First-principles data

## NbO2 (C2/m), +2.4% biaxial strain in the (100) plane, other dimensions held
SevenNet-l3i5 (machine-learned potential) results
strain energy: 16.46 meV/atom
avg. in-plane stress (+ = tension): 7.287 GPa

## Ti3Pt (Pm-3n), -1.5% uniaxial strain along [111]
PET-OMat-S (machine-learned potential) results
mean atomic volume: 16 Å3/atom
measured: unstrained Ti3Pt (Pm-3n): volume = 15.91 Å³/atom (diffraction)

## trigonal In2GaP3 (P3m1)
r²SCAN results
mean atomic volume: 24 Å3/atom

## tetragonal Eu2Co3Ga10 (P4/mbm)
PBE+U results
mean atomic volume: 17 Å3/atom

## tetragonal ZnSn2CuO4 (P4mm)
GGA-PBE results
magnetic moment: 0.0 μB per atom

## trigonal TiWC (P3m1)
PET-OMat-S (machine-learned potential) results
mean atomic volume: 13 Å3/atom

## monoclinic Pt3NiGeSi3 (Pm)
GGA-PBEsol results
average DOS within approximately ±0.2 eV of the Fermi level: 0.281 states/eV per atom

## PbVS3 (P63/mmc)
r²SCAN+rVV10 results
magnetic moment: 0.1 μB per atom